Computed values

Q: What does MACE-MPA-0 (machine-learned potential) give for IrCo2Pt2 in P4/n?
A: The GH is 110.8 GPa, the VRH-averaged elastic modulus E is 290.7 GPa, the C11 is 401.5 GPa, the C12 is 183.8 GPa, the C13 is 201.7 GPa and the C33 is 338.2 GPa.

Task: estimate the LDA result for BeCd3TeSe3 in R3m.
Answer: harmonic mean of the directional hole effective masses 0.275 m_0

Task: estimate the PBEsol result for AgCu5 in P-3m1.
Answer: enthalpy of formation 0.08 eV atom⁻¹

Q: What does PBEsol give for CaSe2 in C2/c?
A: The volume per atom is 24.9 Å³ per atom.

Q: What does HSE06 give for Ca6HfS8 in Fm-3m (+3% uniaxial strain parallel to [111])?
A: The conduction-band effective mass is 0.56 m_0.

Task: estimate the r²SCAN+rVV10 result for NbW3Se5Te3 in P3m1 (-3% uniaxial strain along [0001]).
Answer: density of states within about 0.4 eV of the Fermi energy 0.232 states/eV per atom, E_strain 3.733 meV per atom and applied uniaxial stress (σ > 0 for tension) -1.911 GPa

Q: What does rSCAN give for Mn2SbBi in R-3m (constrained to the Sc2SbBi lattice)?
A: The density of states within about 0.2 eV of the Fermi energy is 0.312 states/eV per atom, the mean Fermi velocity ⟨vF⟩ is 8.412 10⁵ m/s, the spin polarization near the Fermi level is 64.05 % and the largest atomic spin magnetic moment is 4.223 μB.

Task: estimate the rSCAN result for BaSc2SnO6 in P4/mmm (remark: doubtful: it includes the strain energy of another functional's geometry).
Answer: enthalpy of formation -2.56 eV atom⁻¹

Task: estimate the PBEsol+U result for NiCo2HfO6 in R3 ((0001) plane strained biaxially by +2.4%) (remark: doubtful: the cells may be in different spin or electronic states, so their differences needn't come from the stated change).
Answer: magnetization M 0.40 μB/atom

Task: estimate the SCAN result for W2Co3Ni3 in R32.
Answer: density of states within about 0.2 eV of the Fermi energy 0.631 states/eV per atom

Q: What does r2SCAN give for Ti6CuTe2 in P-62m?
A: The volume per atom is 17.6 Å³ per atom.

Q: What does LDA give for Ge2SSe in Pmn2_1 (under biaxial strain of +1.6% in the (010) plane, other dimensions fixed) (remark: doubtful: it relaxed to a cell whose proportions differ from the given one's by over 8%)?
A: The harmonic mean of the directional hole effective masses is 0.294 m_0, the E_strain is 3.339 meV per atom and the direction-averaged in-plane stress σip (positive for tension) is 1.885 GPa.

Task: estimate the SevenNet-l3i5 (machine-learned potential) result for Cu6SbSn in P-6m2.
Answer: minimum optical phonon frequency ω_min at the Γ point (imaginary modes negative) 55.30 cm⁻¹

Task: estimate the HSE06+D3 result for As4S5 in P21/m.
Answer: volume per atom 27.0 Å³ per atom
Measurements on it find a volume of 25.17 Å³/atom (diffraction).

Q: What does PET-OMat-S (machine-learned potential) give for Y3Tl in Pm-3m?
A: The volume per atom is 29.0 Å³ per atom.

Task: estimate the rev-vdW-DF2 result for LaBr3 in Cmcm.
Answer: volume per atom 30.6 Å³ per atom
When LaBr3 (P63/m) is measured, the volume is 30.98 Å³/atom (diffraction).